Simulation summary

Within PBEsol, NaNi4Sb12 in Im-3 is found to have a mean atomic volume of 23 Å³/atom.

Within PBEsol, BN (boron nitride) in F-43m, #216 (+1.5% biaxial strain parallel to (111)) is found to have a mean atomic volume of 6 Å³/atom. When unstrained BN (F-43m) is measured, the volume is 5.91 Å³/atom (diffraction).

TiBr4 (titanium tetrabromide) in C2/c, #15 (-1.2% biaxial strain parallel to (001)) was studied in PET-MAD-S 1.6+D3(BJ) (machine-learned potential), where its mean atomic volume equals 29 Å³/atom. Experiment gives unstrained TiBr4 (Pa-3) a volume of 35.67 Å³/atom (diffraction).

Within r²SCAN, Ti4VCN4 in Immm (-1% biaxial strain in the (001) plane) is found to have a mean atomic volume of 9 Å³/atom.

PdNiSn2 in Pmn21, #31 was studied in PET-OMat-S (machine-learned potential), where its mean atomic volume equals 18 Å³/atom.

Within rev-vdW-DF2, WMoTe4 in P-6m2 is found to have a mean atomic volume of 26 Å³/atom.

Pb2ZrTiO6 in P4mm was studied in PBE, where its mean atomic volume equals 14 Å³/atom.

Within PBE+U, Ca8MnSi2O14 in C2, #5 is found to have a mean atomic volume of 13 Å³/atom.

Within SevenNet-0+D3(BJ) (machine-learned potential), ordered GaAs0.5Sb0.5 in Pmc21, #26 (uniaxial [100] strain of -2%) is found to have a mean atomic volume of 25 Å³/atom.

InYAl2N4 in P-42m, #111 (+1% biaxial strain parallel to (110)) was studied in PBE, where its mean atomic volume equals 14 Å³/atom.

Within PBE+U, Mg2Fe2SiO7 in P-421m is found to have a mean atomic volume of 13 Å³/atom.

Ge2SbGaS5 in P3m1, #156 was studied in rev-vdW-DF2, where its mean atomic volume equals 21 Å³/atom.